Calculated properties

Q: What does DD-r2SCANH give for rhombohedral IGZO (InGaZnO<sub>4</sub>) [R3m, #160]?
A: The theoretical smallest direct gap is 4.021 eV.
When InGaZnO4 (R-3m) is measured, the band gap is 3.5 eV (single crystal).

Task: estimate the HSE06 result for trigonal Ga<sub>2</sub>InN<sub>3</sub> [P3m1, #156] (biaxially strained by +2.4% in the (0001) plane, cell otherwise fixed).
Answer: theoretical smallest direct gap 1.411 eV

Task: estimate the HSE06 result for CsAuO [Cmcm].
Answer: theoretical smallest direct gap 2.792 eV

Task: estimate the HSE06 result for SrLuCuS3 [Cmcm].
Answer: theoretical smallest direct gap 2.518 eV

Q: What does GW (G0W0@r2SCAN) give for Mg2HgZn3S6 [P3m1]?
A: The theoretical smallest direct gap is 2.184 eV.

Q: What does r2SCANh give for hexagonal ordered Si<sub>0.5</sub>Sn<sub>0.5</sub> [P6<sub>3</sub>mc, #186] (-1% isotropic strain within the (0001) plane)?
A: The theoretical smallest direct gap is 1.288 eV, the E<sub>strained</sub> − E<sub>unstrained</sub> is 2.705 meV/atom and the mean in-plane stress σ<sub>∥</sub> (positive = tensile) is -1.629 GPa.

Task: estimate the r2SCAN+rVV10 result for paraelectric barium aluminate ([1-100] axis strained uniaxially by +1.5%).
Answer: theoretical smallest direct gap 4.553 eV
When unstrained BaAl2O4 (P63) is measured, the band gap is 5.8 eV (approximate).

Q: What does HSE06+D3(BJ) give for rhombohedral gallium(II) sulfide (GaS) [R3m, #160] (biaxially strained by +3% in the (0001) plane, cell otherwise fixed)?
A: The theoretical smallest direct gap is 2.088 eV.
In experiments on unstrained GaS (P63/mmc), the smallest direct gap is 2.92 eV (modulated reflectance at room temperature).

Task: estimate the DD-RSH-CAM result for tetragonal Hf<sub>2</sub>GeN<sub>4</sub> [I-42d, #122] ([001] axis strained uniaxially by -2.4%).
Answer: theoretical smallest direct gap 3.049 eV

Q: What does optB86b-vdW+U give for orthorhombic ZnNa<sub>2</sub>O<sub>2</sub> [Ibam, #72]?
A: The theoretical smallest direct gap is 1.892 eV.

Task: estimate the B1WC result for Cd4ZnSe5 [I-4m2].
Answer: theoretical smallest direct gap 1.456 eV

Q: What does BEEF-vdW give for cubic PdZrBa<sub>2</sub>O<sub>6</sub> [Fm-3m, #225]?
A: The theoretical smallest direct gap is 0.970 eV.

Q: What does HSE06 give for cubic aluminum nitride (AlN) [Fm-3m, #225] (-0.5% isotropic strain within the (111) plane)?
A: The theoretical smallest direct gap is 7.428 eV.
Experiment gives AlN (F-43m) a smallest direct gap of 5.93 eV (film, spectroscopic ellipsometry).

Task: estimate the HSE06 result for rhombohedral SnGe<sub>4</sub>SiN<sub>8</sub> [R3m, #160].
Answer: theoretical smallest direct gap 2.834 eV

Task: estimate the PBE0 result for In4GaAsSb4 [Imm2] (at 3 GPa).
Answer: theoretical smallest direct gap 1.047 eV

Task: estimate the HSE06 result for orthorhombic Sn<sub>2</sub>PtCdO<sub>6</sub> [Cmmm, #65] (at 3 gigapascals) (remark: doubtful).
Answer: theoretical smallest direct gap 1.623 eV